Computed values

At the MACE-MPA-0 (machine-learned potential) level, HfZrSiO6 (P3m1) (remark: without LO-TO splitting) shows a top optical phonon of 794 cm⁻¹.
According to HSE06@PBE, a two-dimensional crystal of InS (indium monosulfide) (-0.75% uniaxial strain in its plane, at right angles to a shortest lattice vector) has a calculated smallest direct gap of 2.957 eV.
At the rev-vdW-DF2 level, MgGe3O4 (Amm2) shows a calculated smallest direct gap of 1.812 eV.
According to DFT (PBE), Nb (niobium metal) (at 15 GPa) has a density of states within about 0.2 eV of the Fermi level of 1.427 states/eV per atom and a mean Fermi velocity of 5.908 10⁵ m/s.
At the PBE+U level, Gd2Re3Os (P63/mmc) shows a net moment of 2.33 μB per atom.
According to DFT (PBEsol), GeSi5N8 (Pm) (+1% biaxial strain in the (010) plane) has a volume of 10.9 Å³ per atom.
At the DFT-LDA level, Fe2CoPt (R3m) shows a density of states within about 0.2 eV of the Fermi level of 1.096 states/eV per atom, a mean Fermi velocity of 2.593 10⁵ m/s, a spin polarisation near the Fermi level of -56.56 % and a largest spin moment on one atom of 2.729 μB.
At the MACE-MPA-0 (machine-learned potential) level, TaWCN (Pmm2) shows an energy of formation of -0.46 eV per atom.
At the DFT (PBE) level, CrAu4 (I4/m) (+1% uniaxial strain along [100]) shows a lattice constant c of 4.061 Å, a density of 16.01 g/cm³, a mean distance to the nearest neighbour of 2.874 Å, a shortest distance from Cr to its first shell of neighbours of 2.880 Å, a longest distance from Cr to its first shell of neighbours of 2.937 Å and a mean transverse strain of -0.404 %.
According to DFT (r2SCAN), SrHfO3 (strontium hafnate) (P4/mbm) (+1.5% uniaxial strain along [110]) has a mean transverse strain of -0.250 %.
At the DFT (PBE) level, Au3In3Sb2 (Pmm2) shows a volume of 26.3 Å³ per atom.
At the r2SCAN+D3(BJ) level, TaNbW2Se8 (Pmm2) shows a volume of 21.3 Å³ per atom.
According to BLYP, In2AsSb (P-4m2) has a volume of 35.1 Å³ per atom.
According to MACE-MPA-0 (machine-learned potential), Na3SeS2 (P4/mmm) has a lowest optical phonon at the zone centre (negative if imaginary) of 41.39 cm⁻¹.
At the DFT (PBEsol) level, AlGa3PAs3 (Pm) shows a mean distance from the Al site to its 4 nearest neighbours of 2.430 Å.
According to DFT (PBEsol), AuScSe2 (P3m1) (+1.2% biaxial strain in the (11-20) plane) has a lattice constant a of 4.304 Å, a lattice constant c of 6.276 Å, a density of 6.673 g/cm³, a mean distance to the nearest neighbour of 2.589 Å, a shortest distance from Se to its first shell of neighbours of 2.551 Å and a longest distance from Se to its first shell of neighbours of 2.654 Å.
According to GFN1-xTB (tight binding), InGa5P6 (Cm) has a volume of 22.9 Å³ per atom.
According to DFT (PBE), Sr3ZrTi2O9 (P4/mmm) (remark: doubtful: it includes the strain energy of another functional's geometry) has an energy of formation of -3.15 eV per atom.
According to MACE-MPA-0 (machine-learned potential), WMo5C6 (Amm2) (remark: without LO-TO splitting) has a top optical phonon of 611 cm⁻¹.
At the DFT (r2SCAN) level, chalcopyrite zinc silicon arsenide (I-42d) shows a lattice constant a of 5.607 Å, a lattice constant c of 10.93 Å, a density of 4.706 g/cm³ and a mean distance to the nearest neighbour of 2.387 Å. As measured, it has a = 5.61, c = 10.88 Å (chalcopyrite, 298 K) and a density of 4.69 g/cm³ (chalcopyrite, pycnometric).
At the TPSS level, HfMoN2F2 (P-4m2) shows a largest spin moment on one atom of 1.764 μB.
At the PET-OMat-S (machine-learned potential) level, L12 PdAu3 shows a volume of 17.2 Å³ per atom.
At the DFT-LDA level, Ge3Si5C4 (Pm) (+2.4% biaxial strain in the (100) plane) shows a calculated band gap of 0.00 eV.
According to DFT (PBE), TiMoN (F222) (remark: doubtful: the average over energy may be far from the value at the Fermi level itself, and can even change the other way) has a density of states within about 0.4 eV of the Fermi level of 0.624 states/eV per atom.
At the HSE06@PBE level, SnO2 (stannic oxide) (Imma) shows a calculated smallest direct gap of 3.517 eV. In the lab, SnO2 (tetragonal, P42/mnm) shows a band gap of 3.6 eV.
At the DFT (PBE) level, Ba2BiSbS6 (C2/m) (+3% uniaxial strain along [100]) shows a volume of 27.9 Å³ per atom.
According to MACE-MPA-0 (machine-learned potential), MgZn4O5 (I-4) (+2% biaxial strain in the (001) plane, other dimensions held) has an energy relative to the unstrained cell of 7.765 meV/atom and a mean in-plane stress, positive in tension of 4.785 GPa.
At the DFT (r2SCAN) level, a two-dimensional crystal of PbO (lead monoxide) (+0.5% uniaxial strain along a shortest lattice vector) (remark: without LO-TO splitting) shows a top optical phonon of 538 cm⁻¹.
At the MS2 level, TaNbC2 (Fd-3m) (remark: doubtful: it includes the strain energy of another functional's geometry) shows an energy of formation of -0.58 eV per atom.
At the PET-MAD-S 1.6 (machine-learned potential) level, Zr3O (R-3c) (+1% uniaxial strain along [0001]) shows a volume of 18.1 Å³ per atom. Experiment gives unstrained Zr3O (R-3c) a volume of 17.83 Å³/atom (diffraction).
According to DFT-LDA, Ni6BSi2 (P-62m) has a density of states within about 0.2 eV of the Fermi level of 0.438 states/eV per atom.
According to DFT (PBE), TaWAl6 (P4/mmm) has a density of states within about 0.2 eV of the Fermi level of 0.430 states/eV per atom.